DFT results

wolframite-type NiMoO4 (P2/c), -2.4% uniaxial strain along [100] by PET-OMat-S (machine-learned potential) (remark: not the ground state) => volume 10.8 Å³ per atom
Sn$_{2}$PbO$_{6}$ (Cm, #8) by hybrid DFT (HSE06) => volume 13.3 Å³ per atom
Cs$_{3}$Bi$_{3}$Te$_{2}$SSe$_{3}$ (Cm, #8) by rMS-RPBEl => volume 37.6 Å³ per atom
ordered Mg$_{0.5}$Zn$_{0.5}$Hf$_{0.5}$Ti$_{0.5}$N$_{2}$ (P2/m, #10), +2.4% (001) biaxial strain by MACE-MPA-0+D3(BJ) (machine-learned potential) => volume 10.7 Å³ per atom
CaSn2S3 (I4/mmm) by DFT (r2SCAN) => volume 24.2 Å³ per atom
KAlSe$_{2}$ (I4/mcm, #140) by DFT (LDA) => volume 23.9 Å³ per atom
Ti$_{3}$Cu (I4/mmm, #139) by TPSS => volume 15.2 Å³ per atom [experiment: Ti3Cu (P4/mmm): volume 15.53 Å³/atom (diffraction)]
HSbS$_{2}$ (C2/m, #12) by MACE-MPA-0+D3(BJ) (machine-learned potential) => volume 21.5 Å³ per atom